Calculated properties

Ge2 Rh1 Te6 V1, ultrathin sheet; optB88-vdW; computed band gap 0.00 eV
cadmium telluride, thin film exposing the (110) face, about 12 Å thick, with Se for the outermost Te; DFT-PBE; computed band gap 0.98 eV
BaPbSr2Ti4O12 (P4/mmm); DFT-HSE06; computed band gap 3.18 eV
NaYF4 (R-3m), (11-20) surface, 3.8 Å film; HSEsol; computed band gap 8.45 eV
tiemannite (mercury selenide), (110) face, 4.3 Å film; DFT (LDA); computed band gap 1.07 eV; vs experimental value: bulk HgSe (F-43m): band gap = 0.0 eV (zero-gap material)
Mo3WSe8, sheet; HSE06@PBE; computed band gap 2.02 eV
ordered HfSe1.5S0.5 (P-3m1); HSE06@PBE; computed band gap 1.10 eV; vs experimental value: HfSe1.5S0.5 (alloy, P-3m1): band gap = 1.35 eV (300 K, optical absorption edge)
Ge1 Si3 Sn2 (Imm2), (100) face, 4.2 Å film, hydrogen-capped; DFT-HSE06; computed band gap 2.06 eV
ordered Hg0.25Mg0.75S0.5Se0.5 (P3m1), (11-20) face, 6.2 Å film; DFT-r2SCAN; computed band gap 2.47 eV
Cl2 Cu1 Na1 (P3m1), (11-20) face, 4.1 Å film; DFT-HSE06; computed band gap 3.63 eV
Ni1 Si3 Ti1 Zr1 (Amm2); RPBE; computed band gap 0.00 eV
B20 ruthenium monosilicide, (001) face, 7.1 Å film; DFT-PBEsol; computed band gap 0.00 eV; vs experimental value: bulk RuSi (P213): band gap = 0.31 eV (activated resistivity)